Calculated properties

LDA run on zirconium oxide (P42/nmc) finished: volume = 10.8 A^3/atom; vs lab value: volume 11.13 Å³/atom (diffraction)
PBEsol run on C1 Li1 (Immm), -2.25% biaxial strain in the (100) plane, other dimensions held finished: hole effective mass (harmonic mean over directions) = 1.730 m0, strain energy per atom = 5.382 meV per atom, avg. in-plane stress (+ = tension) = -3.538 GPa
PBE run on TaGa3 (I4/mmm), at 6 GPa finished: volume = 15.5 A^3/atom; vs lab value: TaGa3 (I4/mmm) at ambient pressure: volume 16.05 Å³/atom (diffraction)
r2SCAN run on manganese mononitride (Fm-3m) finished: magnetic moment per atom = 1.82 μ_B/atom
PBEsol run on Co1 Pd1 (P-6m2) finished: magnetic moment per atom = 1.08 μ_B/atom; vs lab value: Co1 Pd1 (alloy, Fm-3m): saturation moment per atom 1.165 μB (magnetic induction)
optB88-vdW run on Ag1 Co2 Cu1 (P-6m2) finished: D(E) averaged from about 0.2 eV below to about 0.2 eV above E_F = 1.063 states/eV per atom, average Fermi velocity = 3.028 10⁵ m/s, spin polarisation in the vicinity of the Fermi level = -70.38 %, maximum local spin moment = 1.641 μ_B
PBE run on Mg2SnSe6O, sheet (remark: doubtful) finished: ionization potential = 6.09 eV
LDA run on ordered Bi2S1.5Te1.5 (R3m), +1% uniaxial strain along [1-100] finished: calculated band gap E_g = 0.26 eV; vs lab value: unstrained Bi2S1.5Te1.5 (alloy, R-3m): band gap 0.2 eV (ARPES at 10-80 K)
MACE-MPA-0+D3(BJ) (machine-learned potential) run on ordered InTe0.5Se0.25S0.25 (P3m1) finished: Hill-averaged shear modulus G_H = 10.96 GPa, modulus of elasticity (Hill average) = 28.38 GPa, C11 = 48.81 GPa, C12 = 18.25 GPa, C13 = 11.81 GPa, C33 = 32.46 GPa
HSE06@PBE run on ordered K0.5Na0.5HO (Pm) finished: calculated smallest direct gap = 4.666 eV
PBEsol run on lanthanum orthoniobate (Cmmm), on the lattice of YNbO4 finished: hole effective mass (harmonic mean over directions) = 1.183 m0
SevenNet-0 (machine-learned potential) run on cubic barium dichloride (Fm-3m) finished: polycrystalline longitudinal elastic wave velocity v_l = 3.336 km s⁻¹, shear sound speed (polycrystalline) = 1.580 km s⁻¹, Θ_D (elastic) = 163.6 K
CHGNet 0.3.0 (machine-learned potential) run on cesium scandium double molybdate (P-3m1), -0.5% uniaxial strain along [1-100] finished: volume = 21.2 A^3/atom
PBE+D3(BJ) run on Hf1 Se6 Zr2 (C2/m), +2.4% uniaxial strain along [100] finished: cell length a = 19.82 Å, length of lattice vector b = 3.724 Å, cell length c = 6.024 Å, calculated density = 6.234 g/cm3, nearest-neighbor distance averaged over all atoms = 2.681 Å, minimum first-shell distance around Hf = 2.669 Å
PBEsol run on ordered Sn0.4375Ge0.1875Si0.375 (Pm) finished: formation energy per atom = 0.15 eV per atom
r²SCAN+D3(BJ)-ATM run on yttrium orthoniobate (P-4m2) (remark: without LO-TO splitting) finished: maximum zone-center phonon frequency (no LO-TO splitting) = 664 cm-1; vs lab value: YNbO4 (M fergusonite (monoclinic), C2/c): highest zone-centre phonon 832 cm⁻¹ (Raman-active modes only, Raman spectroscopy)
PBE+D3(BJ) run on GeSSe (P3m1) finished: C44 = 10.92 GPa, Hill-averaged Poisson ratio = 0.268
PET-OMat-S (machine-learned potential) run on ordered MgSe0.5S0.5 (P4/mmm) finished: formation energy per atom = -1.31 eV per atom
LDA+U run on Cl1 I1 Ni1, 2D form finished: maximum local spin moment = 1.483 μ_B
PBEsol run on C1 N1 Nb1 Ta1 (Amm2), started as Amm2 finished: volume = 10.7 A^3/atom
PBE run on Co2 Fe1 Ni1 (P4mm), on the lattice of FeCo2Pd finished: Drude plasma energy ħω_p along the c axis = 5.397 eV, ρ × λ (directional average) = 7.614 10⁻¹⁶ Ω m², bulk resistivity × MFP, basal plane = 6.407 10⁻¹⁶ Ω m², ρλ figure of merit for c-axis transport = 12.21 10⁻¹⁶ Ω m²
PBE run on Cr1 Mo4 N6 Nb1 (P3m1) finished: cell length a = 2.864 Å, cell length c = 16.81 Å, calculated density = 8.521 g/cm3, nearest-neighbor distance averaged over all atoms = 2.151 Å
PBE+D3(BJ) run on Al3 As2 P1 (P3m1), at 3 GPa finished: calculated band gap E_g = 1.30 eV
CHGNet 0.3.0 (machine-learned potential) run on cubic YSn3, -3.6% uniaxial strain along [111] finished: strain energy per atom = -1.680 meV per atom, applied uniaxial stress (σ > 0 for tension) = 0.489 GPa
LDA run on δ-MoN (P63mc) finished: cell length a = 5.652 Å, cell length c = 5.589 Å, calculated density = 9.447 g/cm3, nearest-neighbor distance averaged over all atoms = 2.121 Å, minimum first-shell distance around N = 2.107 Å, longest N–neighbour distance in the first coordination sphere = 2.189 Å; vs lab value: a = 5.725, c = 5.608 Å (hexagonal, superstructure cell with doubled axes); MoN (hexagonal): density 9.18 g/cm³ (theoretical density)
PBEsol0 run on lithium hexafluoromolybdate(IV) (P42/mnm) finished: magnetic moment per atom = 0.22 μ_B/atom
PBE run on Cu1 Li2 Na1 Se4 Ti1 (P-42m), -3% biaxial strain in the (001) plane finished: strain component in the direction normal to (001) = 1.991 %
PET-MAD-S 1.6 (machine-learned potential) run on mercury(II) telluride (P3221) finished: volume = 33.3 A^3/atom; vs lab value: HgTe (F-43m): volume 33.70 Å³/atom (diffraction)
HSEsol run on Ge1 O6 Si2 (C222), +0.5% uniaxial strain along [010] finished: calculated band gap E_g = 6.13 eV
MACE-MPA-0 (machine-learned potential) run on Hf2 Nb1 O8 Zr1 (Pmm2) finished: volume = 11.3 A^3/atom
PBEsol run on VMoC2 (P4/mmm), +2.25% biaxial strain in the (110) plane finished: D(E) averaged from about 0.2 eV below to about 0.2 eV above E_F = 0.605 states/eV per atom, average Fermi velocity = 5.033 10⁵ m/s
MACE-MPA-0 (machine-learned potential) run on Nb1 S4 Ti1, 2D form, on the lattice of NbWS4 finished: wavenumber of the lowest-lying optical phonon at the Brillouin zone centre (negative if imaginary) = 114.2 cm-1